Calculated properties

| compound | space group | case | method | remark | result | experimental value |
|---|---|---|---|---|---|---|
| Al1 In1 P2 | P-4m2 | -2% uniaxial strain along [001] | PBE | - | mean electron mass 0.18 m_e | - |
| Cd1 I2 | - | two-dimensional crystal, -1% biaxial strain in its plane | r2SCAN | - | energy relative to the unstrained cell 1.645 meV/atom; mean in-plane stress, positive in tension -0.402 N/m | - |
| 4H-SiC | P63mc | +4.5% biaxial strain in the (0001) plane, other dimensions held | PBE | - | energy relative to the unstrained cell 70.01 meV/atom; mean in-plane stress, positive in tension 21.55 GPa | - |
| Bi1 Hf2 K1 O6 | Amm2 | started as Amm2 | PBEsol | - | energy of formation -2.80 eV/atom | - |
| Cr2 Mo1 N2 W1 | P4mm | - | LDA | - | density of states within about 0.2 eV of the Fermi level 0.547 states/eV per atom | - |
| Ag3 C1 Mg1 | Pm-3m | - | PBEsol | - | density of states within about 0.2 eV of the Fermi level 0.180 states/eV per atom | - |
| Ag3 Pt1 | Pm-3m | - | PBE | - | density of states within about 0.2 eV of the Fermi level 0.325 states/eV per atom; mean Fermi velocity 8.791 10⁵ m/s | - |
| Na1 Nb1 Se2 | P63/mmc | - | PBEsol | - | mean electron mass 0.49 m_e | - |
| Ag1 H2 Li1 | Pmn21 | - | PBE | without LO-TO splitting | top optical phonon 1228 cm-1 | - |
| ScN | P63/mmc | +3.38% shear strain between [0001] and [1-100] | LDA | - | mean distance to the nearest neighbour 2.117 Å; shortest distance from N to its first shell of neighbours 2.117 Å; longest distance from N to its first shell of neighbours 2.212 Å | - |
| LaIrSi3 | I4mm | - | PBE | - | lattice constant a 4.299 Å; lattice constant c 9.891 Å; density 7.547 g/cm³; mean distance to the nearest neighbour 2.550 Å | a = 4.282, c = 9.838 Å (diffraction) |
| rock-salt GeTe | - | - | LAK | - | volume 28.5 Å³/atom | volume 26.81 Å³/atom (diffraction) |